Simulation summary

r²SCAN+rVV10 predicts that YAg3Te3 (R-3) has a G-modulus of 18 GPa and an elastic modulus (E) of 47 GPa. r2SCAN meta-GGA gives the (210) surface plane of La3HgN (Pm-3m) a workfunction of 2.6 eV. r²SCAN+rVV10 gives the (11-20) surface of RbMo3Te3 (P63/m) a surface energy of 0.3 J/m^2. HSE06 hybrid DFT predicts that AgCdAlTe3 (C222_1) has a calculated band gap of 1.8 eV. r²SCAN+U predicts that Ti4VO8 (P1) has a bulk elastic modulus of 111 GPa. harmonic phonons (r²SCAN+U, with PBEsol+U's Born charges) gives crednerite (CuMnO2) a lowest optical phonon frequency at Γ from r2SCAN+U (negative if imaginary) of 128 cm-1, a highest Γ-point phonon frequency without LO-TO splitting (r2SCAN+U) of 681 cm-1, a r2SCAN+U frequency of the lowest cell-doubling zone-boundary phonon (imaginary modes listed as negative) of 45 cm-1, an imaginary soft-mode frequency from r2SCAN with a Hubbard U correction (most negative value, 0 if none) of 0 cm-1, a highest r2SCAN+U phonon frequency of 710 cm-1 and a r²SCAN+U mean phonon frequency ⟨ω⟩ of 339 cm-1. When CuMnO2 (C2/m) is measured, the highest zone-centre phonon is 679 cm⁻¹ (powder, Raman scattering at room temperature). r²SCAN+U, at the ground state's structure predicts that Ba2CdCl6 (P2_1/c) has an estimated energy of the trivalent cerium 5d state below the bottom of the conduction band of 1.27 eV. r2SCAN meta-GGA gives the (100) surface plane of Sr4Cu2O7 (Cmmm) a surface energy of 0.6 J/m^2.